Q: What does SevenNet-0 (machine-learned potential) give for KLiNb2O6 [R3] (remark: without LO-TO splitting)?
A: The highest-frequency Γ mode without LO–TO splitting is 874 1/cm.

Q: What does DFT (PBEsol) give for PbTiO3 [Amm2, orthorhombic] (remark: without LO-TO splitting)?
A: The highest-frequency Γ mode without LO–TO splitting is 577 1/cm.
As measured, PbTiO3 (tetragonal perovskite, P4mm) has a highest zone-centre phonon of 626.8 cm⁻¹ (ceramic, 300 K, unpolarised Raman).

Task: estimate the DFT (PBEsol) result for InGa3As4 [Amm2] (+3% biaxial strain in the (001) plane) (remark: without LO-TO splitting).
Answer: highest-frequency Γ mode without LO–TO splitting 239 1/cm

Q: What does r2SCAN meta-GGA give for B2 AlCo (remark: without LO-TO splitting)?
A: The highest-frequency Γ mode without LO–TO splitting is 351 1/cm.

Task: estimate the DFT (PBEsol) result for Si3Ge5 [Pmm2, orthorhombic] (remark: without LO-TO splitting).
Answer: highest-frequency Γ mode without LO–TO splitting 461 1/cm

Task: estimate the MACE-MPA-0 (machine-learned potential) result for PbSrTi2O6 [Amm2, orthorhombic] (remark: without LO-TO splitting).
Answer: highest-frequency Γ mode without LO–TO splitting 774 1/cm

Q: What does DFT-LDA give for MoSeTe [P-6m2, hexagonal] (biaxially strained by -3% in the (0001) plane) (remark: without LO-TO splitting)?
A: The highest-frequency Γ mode without LO–TO splitting is 352 1/cm.

Task: estimate the SevenNet-l3i5 (machine-learned potential) result for BiNO4 [I4_1/amd, tetragonal] (remark: without LO-TO splitting).
Answer: highest-frequency Γ mode without LO–TO splitting 837 1/cm

Q: What does Stillinger-Weber (force field) give for GaN (uniaxially strained by -2% along [1-100]) (remark: without LO-TO splitting)?
A: The highest-frequency Γ mode without LO–TO splitting is 874 1/cm.
Experiment gives unstrained GaN (P63mc) a highest zone-centre phonon of 692 cm⁻¹ (300 K, inelastic x-ray scattering).

Q: What does PET-OMat-S (machine-learned potential) give for L12 Au3Ni [Pm-3m, cubic] (at 2 GPa) (remark: without LO-TO splitting)?
A: The highest-frequency Γ mode without LO–TO splitting is 166 1/cm.

Q: What does rev-vdW-DF2 give for NiHg [Pm-3m] (remark: without LO-TO splitting)?
A: The highest-frequency Γ mode without LO–TO splitting is 176 1/cm.

Task: estimate the PET-MAD-S 1.6 (machine-learned potential) result for In4GaN2As3 [R3m, rhombohedral] (remark: without LO-TO splitting).
Answer: highest-frequency Γ mode without LO–TO splitting 579 1/cm

Q: What does PET-OMAD-S (machine-learned potential) give for BiSc2GaN4 [C2/m, monoclinic] (remark: without LO-TO splitting)?
A: The highest-frequency Γ mode without LO–TO splitting is 612 1/cm.

Q: What does DFT (PBE) give for Ga3AlAs4 [P-4m2, tetragonal] (remark: without LO-TO splitting)?
A: The highest-frequency Γ mode without LO–TO splitting is 365 1/cm.

Task: estimate the DFT (PBEsol) result for LaC6 [Pm-3m] (remark: without LO-TO splitting).
Answer: highest-frequency Γ mode without LO–TO splitting 1461 1/cm

Q: What does DFT (PBEsol) give for YScGaN3 [P3m1, trigonal] (same cell size and shape as YScInN3) (remark: without LO-TO splitting)?
A: The highest-frequency Γ mode without LO–TO splitting is 552 1/cm.

Q: What does PET-OMat-S (machine-learned potential) give for CsCl-type TaRu (remark: without LO-TO splitting)?
A: The highest-frequency Γ mode without LO–TO splitting is 141 1/cm.

Q: What does PET-OMat-S (machine-learned potential) give for PdPt2Ni2 [Imm2, orthorhombic] (remark: without LO-TO splitting)?
A: The highest-frequency Γ mode without LO–TO splitting is 221 1/cm.

Q: What does DFT (PBEsol) give for InGa3N4 [P3m1, trigonal] (remark: without LO-TO splitting)?
A: The highest-frequency Γ mode without LO–TO splitting is 705 1/cm.

Task: estimate the r2SCAN meta-GGA result for GeSi2 [P-3m1, trigonal] (biaxially strained by -1% in the (0001) plane) (remark: without LO-TO splitting).
Answer: highest-frequency Γ mode without LO–TO splitting 502 1/cm

Q: What does SevenNet-l3i5 (machine-learned potential) give for KYMn2O6 [P-6m2, hexagonal] (remark: without LO-TO splitting)?
A: The highest-frequency Γ mode without LO–TO splitting is 665 1/cm.

Task: estimate the PET-OMat-S (machine-learned potential) result for Mg5Co9P7 [P-6, hexagonal] (remark: without LO-TO splitting).
Answer: highest-frequency Γ mode without LO–TO splitting 429 1/cm

Task: estimate the SevenNet-0 (machine-learned potential) result for SrRu2HfO6 [Fm-3m, cubic] (remark: without LO-TO splitting).
Answer: highest-frequency Γ mode without LO–TO splitting 707 1/cm

Task: estimate the PW91 result for rock-salt HfN [Fm-3m] (remark: without LO-TO splitting).
Answer: highest-frequency Γ mode without LO–TO splitting 485 1/cm